First-principles data

When tetragonal Ba2O9SrTi3 (#99) (-1.6% biaxial strain in the (001) plane) is calculated with GGA-PBE, the hole effective mass (harmonic mean over directions) is 1.492 mₑ, the energy relative to the unstrained structure is 5.044 meV atom⁻¹ and the average in-plane normal stress (+ tensile, − compressive) is -3.704 GPa.
When tetragonal BaCoS2 (#129) is calculated with r²SCAN, the magnetization M is 0.42 μB per atom.
When orthorhombic gallium orthovanadate (#26) is calculated with GGA-PBE, the a is 2.884 Å, the cell parameter along the b axis is 4.892 Å, the unit-cell edge length c is 9.754 Å, the density is 4.457 g/cc, the average nearest-neighbour interatomic distance is 1.871 Å and the d_min(O–first shell) is 1.815 Å.
We ran r²SCAN on cubic BST 50/50 (#225) and found that its volume is 12.4 Å³/atom.
We ran revPBE on MoP (P-6m2) (-0.8% uniaxial strain along [0001]) and found that its density of states within about 0.2 eV of the Fermi energy is 0.391 states/eV per atom and its Fermi velocity averaged over the Fermi surface is 6.196 10⁵ m/s.
When wurtzite indium(III) antimonide (+1% biaxial strain in the (11-20) plane) is calculated with MACE-MPA-0 (machine-learned potential), the min. optical phonon freq. at Γ (imag. as negative) is 35.76 cm^-1.
When tetragonal GeHfO8SiZr (#119) is calculated with r²SCAN, the hole effective mass (harmonic mean over directions) is 2.774 mₑ.
When hcp nickel (#194) (+1.6% uniaxial strain along [1-100]) is calculated with LDA, the volume is 10.2 Å³/atom. In the lab, unstrained Ni (Fm-3m) shows a volume of 10.94 Å³/atom (293 K, diffraction).